First-principles data

A sheet of γ-GaSe (space group R3m) (3 layers) was studied in WC (remark: doubtful), where its EA equals 4.04 eV. As measured, GaSe (phase not stated) has an electron affinity of 3.35 eV.

Within r2SCAN, WSSe (space group Cm) is found to have a calculated largest energy gap near the Fermi level of 0.942 eV and a calculated E_LUMO − E_HOMO of 0.942 eV. In the lab, WSSe (P3m1) shows an optical gap of 1.9 eV (film, 1 layer, 0 K, photoluminescence).

Within PBEsol, substitutional Se on the N site (site 3 of 6) in indium gallium aluminum nitride (In2Ga3AlN6) (space group P3m1) (1 out of 24) (remark: doubtful) is found to have a substitutional energy of 1.78 eV.

A sheet of Sn3MgO4 was studied in PBEsol, where its electron band mass equals 0.53 m_e.

Within WC, the (11-20) surface of Ba2ScTaS6 (space group R-3) (10.6 Å film) is found to have an EA of 4.93 eV.

Within r2SCAN, the (001) surface of cotunnite-type SrH2 (space group Pnma) (18.0 Å film) is found to have a surface energy γ of 0.61 J/m².

The (110) face of body-centered cubic Li (12.1 Å thick layer) was studied in BLYP, where its density of electronic states g(E) within roughly 0.2 eV on either side of the Fermi level equals 0.516 states/eV per atom.

The (100) face of Ru2PSb (space group Pmn2_1) (4.7 Å thick layer) was studied in PBE, where its density of electronic states g(E) within roughly 0.2 eV on either side of the Fermi level equals 1.014 states/eV per atom.

The (110) surface of Ba2Te3 (space group I41md) (7.0 Å film) was studied in HSE06, where its E_vac − E_VBM equals 4.59 eV.

The (111) face of C (space group Fd-3m) (H-passivated thin film, t = 6.2 Å) was studied in PW91, where its E_surf with the bulk solid and H2 molecules as reference states equals -1.031 J/m².

Within HSE06, La substituting for Hf in HfO2 (space group P42/nmc) (under +0.75% of biaxial strain in the (001) plane, 1 in 8) is found to have a calculated largest energy gap near the Fermi level of 5.793 eV, a calculated E_LUMO − E_HOMO of 0.000 eV, a cell spin magnetic moment of 1 μ_B and a largest on-site spin moment of 0.137 μ_B. When undoped HfO2 (phase not stated) is measured, the band gap is 5.68 eV (approximate value).

Sb4Se3Te3 (space group Pm) was studied in r2SCAN+D3(BJ), where its unit-cell edge length a equals 7.213 Å, its lattice constant b equals 4.152 Å, its lattice parameter c equals 10.27 Å, its ρ equals 6.144 g/cm3, its mean nearest-neighbour distance equals 2.845 Å and its conventional unit cell angle β equals 103.4 degrees.